Calculated properties

## MoReTe₄, freestanding sheet
DFT (LDA) results
DOS near EF (about ±0.2 eV): 0.353 states/eV per atom

## VTi₃Si₂Ge₂ (space group Pm, #6)
DFT (PBEsol) results
DOS near EF (about ±0.2 eV): 0.527 states/eV per atom

## Pd₃Fe (space group C2/m, #12)
DFT (LDA) results
DOS near EF (about ±0.2 eV): 0.987 states/eV per atom
⟨vF⟩: 3.141 10⁵ m/s
spin polarisation near the Fermi level: -63.19 %
maximum local spin moment: 3.232 μB
measured: Pd3Fe (Pm-3m): ordered moment 3 μB (for Fe, neutron diffraction)

## SrPd₂Sb₂ (space group I4/mmm, #139), P = 8 GPa
DFT (LDA) results
DOS near EF (about ±0.2 eV): 0.342 states/eV per atom

## anti-CdI2-type Ti₂O, +1.5% (0001) biaxial strain
DFT (LDA) results
DOS near EF (about ±0.2 eV): 0.355 states/eV per atom
energy relative to the unstrained structure: 5.893 meV per atom
average in-plane stress (tensile positive): 5.309 GPa

## MnFe₃ (space group C2/m, #12)
DFT (LDA) results
DOS near EF (about ±0.2 eV): 1.633 states/eV per atom
⟨vF⟩: 2.948 10⁵ m/s

## MoSeTe, freestanding sheet, biaxial strain ε∥ = +4.5%
RPBE results
remark: doubtful
DOS near EF (about ±0.2 eV): 0.295 states/eV per atom

## Fe3Ag2Co3Ga2 (space group P4mm)
RPBE results
DOS near EF (about ±0.2 eV): 0.591 states/eV per atom
spin polarisation near the Fermi level: -43.67 %
maximum local spin moment: 2.955 μB

## Sc2V2PtCu (space group P4/mmm)
vdW-DF-cx results
DOS near EF (about ±0.2 eV): 0.940 states/eV per atom

## Pt₆Ge₂Si (space group P6̄, #174), -2.4% (112̄0) biaxial strain
r2SCAN+SOC results
DOS near EF (about ±0.2 eV): 0.191 states/eV per atom

## BaCaRu2O6 (space group Imm2), on the lattice of BaSrRu2O6
DFT (r2SCAN) results
DOS near EF (about ±0.2 eV): 0.255 states/eV per atom
spin polarisation near the Fermi level: -99.14 %
maximum local spin moment: 1.089 μB

## Sn₂Ge₃Pb₃ (space group P3m1, #156)
rVV10 results
remark: doubtful
DOS near EF (about ±0.2 eV): 0.294 states/eV per atom

## TaWN2 (space group P4/mmm)
DFT (LDA) results
DOS near EF (about ±0.2 eV): 0.543 states/eV per atom

## RuCoSn₂ (space group P2₁, #4), +0.5% (010) biaxial strain
DFT (PBE) results
remark: doubtful
DOS near EF (about ±0.2 eV): 0.513 states/eV per atom
spin polarisation near the Fermi level: -47.89 %

## ScBi (space group Fm3̄m, #225), P = 16 GPa
DFT (r2SCAN) results
DOS near EF (about ±0.2 eV): 0.155 states/eV per atom
⟨vF⟩: 7.580 10⁵ m/s

## ordered Ta₀.₅Nb₀.₅Al₃ (space group P4/mmm, #123), -1% (001) biaxial strain
RPBE results
DOS near EF (about ±0.2 eV): 0.128 states/eV per atom

## WTiO₄ (space group Cmmm, #65), +1.5% (001) biaxial strain
DFT (PBEsol) results
DOS near EF (about ±0.2 eV): 0.588 states/eV per atom
energy relative to the unstrained structure: 6.078 meV per atom
average in-plane stress (tensile positive): 6.350 GPa

## V₃Sb₂Se₃ (space group P6̄2m, #189)
DFT (LDA) results
DOS near EF (about ±0.2 eV): 0.797 states/eV per atom
spin polarisation near the Fermi level: 52.85 %
maximum local spin moment: 1.456 μB

## GaAl (space group R-3m), -3% biaxial strain in the (0001) plane
LDA+SOC results
DOS near EF (about ±0.2 eV): 0.402 states/eV per atom

## MoSi2-type TaNi₂
DFT (PBEsol) results
DOS near EF (about ±0.2 eV): 0.447 states/eV per atom
⟨vF⟩: 4.110 10⁵ m/s

## NbSiC₂ (space group R3m, #160), ε_[11̄00] = +0.75%, uniaxial
DFT (PBE) results
DOS near EF (about ±0.2 eV): 0.448 states/eV per atom
⟨vF⟩: 3.498 10⁵ m/s

## Co₂PI (space group P6̄m2, #187)
DFT (r2SCAN) results
DOS near EF (about ±0.2 eV): 0.665 states/eV per atom
⟨vF⟩: 3.165 10⁵ m/s

## BaSrHgAs₂ (space group P3m1, #156)
WC results
remark: doubtful
DOS near EF (about ±0.2 eV): 0.113 states/eV per atom

## A15 Ti₃Ir
DFT (PBE) results
DOS near EF (about ±0.2 eV): 1.395 states/eV per atom